compound  space group  case  method  volume [Å³ per atom]  expt.
ZrCo6Ge6  P6/mmm  +3% biaxial strain in the (0001) plane  GGA-PBE  13.9  unstrained ZrCo6Ge6 (P6/mmm): volume 13.32 Å³/atom (diffraction)